Q: What does SCAN give for V (Im-3m) (at 2.5 GPa)?
A: The density of states within about 0.2 eV of the Fermi level is 1.668 states/eV per atom and the mean Fermi velocity is 4.157 10⁵ m/s.

Q: What does hybrid DFT (HSE06) give for HfNF (#216) (-3.6% uniaxial strain along [111], other dimensions held)?
A: The calculated band gap is 5.5 eV.

Q: What does HSE06@PBE give for cadmium mercury zinc selenide (Cd3HgZn2Se6) (#8)?
A: The calculated smallest direct gap is 1.166 eV.

Task: estimate the PET-MAD-S 1.6 (machine-learned potential) result for intermetallic Ag6GaSn (#25) (-1.5% biaxial strain in the (001) plane).
Answer: energy relative to the unstrained cell 2.546 meV/atom and mean in-plane stress, positive in tension -1.553 GPa

Task: estimate the DFT (PBE) result for cesium barium zirconium sulfide (Cs2BaZrS4) (#164) (at 2 GPa).
Answer: volume 29 Å³ per atom

Task: estimate the rev-vdW-DF2 result for tungsten molybdenum telluride (WMo3Te8) (#25).
Answer: formation energy -0.2 eV per atom

Task: estimate the CHGNet 0.3.0 (machine-learned potential) result for intermetallic HfZrMo4 (#216) (-2% uniaxial strain along [001]).
Answer: volume 18 Å³ per atom

Q: What does DFT (PBEsol) give for CoNi3B2 (Fmm2) (-1% uniaxial strain along [001])?
A: The density of states within about 0.2 eV of the Fermi level is 0.710 states/eV per atom, the spin polarisation near the Fermi level is -14.72 %, the largest spin moment on one atom is 0.553 μB, the energy relative to the unstrained cell is 0.968 meV/atom and the uniaxial stress, positive in tension is -3.915 GPa.

Task: estimate the DFT (PBEsol) result for RbSn2P3O12 (#148) (-0.8% uniaxial strain along [0001]).
Answer: calculated smallest direct gap 3.686 eV

Task: estimate the DFT (PBEsol) result for HfZr2CrF12 (R-3m) (on the lattice of HfZr2MoF12).
Answer: density of states within about 0.4 eV of the Fermi level 0.549 states/eV per atom, spin polarisation near the Fermi level -2.37 % and largest spin moment on one atom 3.906 μB

Task: estimate the HSE06@PBE result for Na3NbS4 (P-43m).
Answer: calculated smallest direct gap 4.295 eV

Q: What does DFT (PBEsol) give for intermetallic AgCuAl (#156) (-2.4% uniaxial strain along [0001])?
A: The volume is 14 Å³ per atom.

Q: What does DFT (r2SCAN) give for hafnium zirconium selenide (HfZr3Se8) (#166)?
A: The density of states within about 0.4 eV of the Fermi level is 0.295 states/eV per atom.

Q: What does PBE+D3 give for zinc indium tin oxide (ZnIn2SnO6) (#187) (remark: doubtful: it includes the strain energy of another functional's geometry)?
A: The formation energy is -1.5 eV per atom.

Task: estimate the DFT (PBEsol) result for carbon dioxide (#15).
Answer: lowest optical phonon at the zone centre (negative if imaginary) -138.5 cm⁻¹, mean electronic relative permittivity 3.276 and long-wavelength refractive index (mean over directions) 1.810
In the lab, CO2 (solid, Pa-3) shows a refractive index of 1.41 (at 589 nm).

Task: estimate the DFT (PBEsol) result for strontium zinc tungstate (#14) (-0.75% uniaxial strain along [010]).
Answer: volume 12 Å³ per atom
In experiments on unstrained Sr2ZnWO6 (P21/c), the volume is 12.52 Å³/atom (diffraction).

Q: What does PBE+U give for MnTi2O4 (Fd-3m)?
A: The volume is 12 Å³ per atom.

Task: estimate the DFT (PBE) result for hafnium zirconium oxide (HfZr4O10) (#166).
Answer: formation energy -3.4 eV per atom

Task: estimate the DFT (PBEsol) result for silver palladium lead oxide (Ag2PdPbO4) (#119) (remark: doubtful).
Answer: lattice constant c 10.56 Å

Task: estimate the PET-MAD-S 1.6 (machine-learned potential) result for AuSbAsI (#160) (remark: without LO-TO splitting).
Answer: highest zone-center phonon frequency 181 cm⁻¹

Task: estimate the DFT (PBEsol) result for strontium aluminum zirconium oxide (SrAl2ZrO6) (#155).
Answer: mean electron effective mass 1.79 electron masses

Q: What does PBE+SOC give for mercuric sulfate (#216) (at 8 GPa)?
A: The hole mass (harmonic mean over directions) is 6.789 m_e.

Task: estimate the PBE+D3(BJ) result for La3Si7 (Cmmm).
Answer: density of states within about 0.2 eV of the Fermi level 0.507 states/eV per atom

Q: What does rev-vdW-DF2 give for phosphorus(V) fluoride (#194) (+6.75% shear strain between [1-100] and [0001])?
A: The energy relative to the unstrained cell is 0.516 meV/atom and the shear stress is 0.180 GPa.

Task: estimate the DFT (PBEsol) result for InGaN2 (P-4m2) (+1.8% shear strain between [110] and [001]).
Answer: mean distance to the nearest neighbour 2.011 Å, shortest distance from Ga to its first shell of neighbours 1.969 Å and longest distance from Ga to its first shell of neighbours 1.976 Å

Q: What does DFT (PBE) give for K2BiNbO6 (Fm-3m)?
A: The Poisson's ratio (Hill average) is 0.154, the longitudinal speed of sound in a polycrystal is 6.200 km/s, the transverse speed of sound in a polycrystal is 3.963 km/s and the elastic Debye temperature is 533.2 K.

Task: estimate the DFT (PBEsol) result for ZrGe3Si2N8 (#5) (+3% biaxial strain in the (001) plane).
Answer: mean in-plane stress, positive in tension 9.638 GPa

Q: What does DFT (PBEsol) give for RbOs2O6 beta-pyrochlore?
A: The density of states within about 0.4 eV of the Fermi level is 0.616 states/eV per atom.

Task: estimate the revPBE+D3(BJ) result for HgTe (F-43m) (+2.4% uniaxial strain along [001], other dimensions held).
Answer: lowest optical phonon at the zone centre (negative if imaginary) 108.4 cm⁻¹

Task: estimate the DFT (LDA) result for Sn4S5Se3 (#160) (-1.6% biaxial strain in the (0001) plane).
Answer: energy relative to the unstrained cell 4.217 meV/atom and mean in-plane stress, positive in tension -1.788 GPa

Task: estimate the PBE+D3(BJ) result for TlLiOS (#129) (remark: without LO-TO splitting).
Answer: highest zone-center phonon frequency 501 cm⁻¹

Q: What does PET-OMAD-S (machine-learned potential) give for enargite-type copper selenophosphate (+1% biaxial strain in the (100) plane)?
A: The volume is 20 Å³ per atom.
Experimentally, unstrained Cu3PSe4 (Pmn21) has a volume of 20.39 Å³/atom (diffraction).